1. ScGaAlN3 (space group I4mm), +3% biaxial strain in the (110) plane: HSE volume per atom 10.1 Å3/atom
2. HfNiRhIn (space group F-43m, #216): GGA-PBEsol C44 80.52 GPa, isotropically averaged Drude plasma energy 4.645 eV, ρ × λ (directional average) 10.41 10⁻¹⁶ Ω m², Voigt-Reuss-Hill Poisson ratio ν_VRH 0.379, polycrystalline longitudinal elastic wave velocity v_l 4.469 km s⁻¹, v_t (polycrystal) 1.971 km s⁻¹
3. ordered WS₀.₂₅Te₁.₇₅ (space group P3m1, #156): r2SCAN+rVV10 lowest zone-center optical phonon frequency (negative if imaginary) 14.57 1/cm
4. K₃P (potassium phosphide) (space group P6₃/mmc, #194), +1.2% biaxial strain in the (0001) plane: r²SCAN E_strained − E_unstrained 1.166 meV per atom, average in-plane stress (tensile positive) 0.473 GPa
5. ordered ScSBr₀.₅I₀.₅ (space group Pmm2, #25): rVV10 volume per atom 27.6 Å3/atom
6. K2HgGeSe4 (space group I-42m): r2SCAN+SOC formation energy from the elements -0.84 eV/atom
7. ordered NaIn₀.₅Ga₀.₅Se₂ (space group I-4, #82), at 0.5 GPa: r2SCAN-L calculated lowest direct band-gap energy E_dir 1.960 eV
8. TlSbF4 (space group C2): r²SCAN (remark: without LO-TO splitting) highest optical phonon frequency at Γ 514 1/cm
9. FrTl2TaO4 (space group I-42m): r²SCAN volume per atom 22.9 Å3/atom
10. CaCu5-type SrPt₅: PET-OMat-S (machine-learned potential) lowest zone-center optical phonon frequency (negative if imaginary) 64.21 1/cm
11. CsHgBrCl₂ (space group P2₁/m, #11): PET-MAD-S 1.6 (machine-learned potential) VRH shear modulus G 3.94 GPa, VRH Young's modulus 10.27 GPa, maximum phonon frequency at Γ (simulation cell) 265.3 1/cm, Voigt-Reuss-Hill Poisson ratio ν_VRH 0.304, polycrystalline longitudinal elastic wave velocity v_l 1.908 km s⁻¹, v_t (polycrystal) 1.013 km s⁻¹
12. ordered AgScS₀.₅Se₁.₅ (space group C2, #5): r²SCAN (remark: doubtful) directional harmonic mean hole mass ⟨1/m_h*⟩⁻¹ 1.392 m_0
13. Fe2PdAl3 (space group P-3m1): r2SCAN+SOC average DOS within approximately ±0.4 eV of the Fermi level 0.488 states/eV per atom, energy relative to the composition-weighted average of FeAl and PdAl in their Pm-3m forms -10.10 meV per atom
14. PtInF₆ (space group C2/m, #12): vdW-DF3-opt1 (remark: doubtful: the average over energy may be far from the value at the Fermi level itself, and can even change the other way) average DOS within approximately ±0.2 eV of the Fermi level 0.619 states/eV per atom
15. AlB2-type manganese diboride: vdW-DF magnetic moment 0.00 μB per atom [observed: saturation moment per atom = 0.19 μB (per Mn atom, corrected for Mn3B4 impurity)]
16. LuTaS₄ (space group C2/c, #15), +1.5% uniaxial strain along [001]: MS0 calculated lowest direct band-gap energy E_dir 0.952 eV
17. ordered CsNa₀.₅Li₀.₅Te (space group P-4m2, #115): optB88-vdW calculated bandgap 2.10 eV
18. TiMoRu₃Co₃ (space group P-4m2, #115): SevenNet-0 (machine-learned potential) compression modulus 223 GPa
19. Sc₃Pd₂Pt (space group P4/mmm, #123): r²SCAN calculated bandgap 0.00 eV
20. alpha-quartz silicon dioxide: rigid-ion Morse (force field) volume per atom 12.7 Å3/atom [observed: volume = 13.03 Å³/atom (diffraction)]
21. 2H-tantalum(IV) sulfide, +1.5% uniaxial strain along [11-20]: rVV10 average DOS within approximately ±0.2 eV of the Fermi level 0.838 states/eV per atom, E_strained − E_unstrained 2.155 meV per atom, uniaxial stress (tension positive) 2.318 GPa
22. TiCu2Pt2 (space group I4/mmm): MACE-MPA-0 (machine-learned potential) lowest zone-center optical phonon frequency (negative if imaginary) 91.82 1/cm
23. Sr₂HgO₃ (space group I4/mmm, #139): SevenNet-l3i5+D3(BJ) (machine-learned potential) lowest zone-center optical phonon frequency (negative if imaginary) 71.96 1/cm
24. Ca2AlAsO6 (space group Fm-3m): MACE-MPA-0 (machine-learned potential) volume per atom 10.5 Å3/atom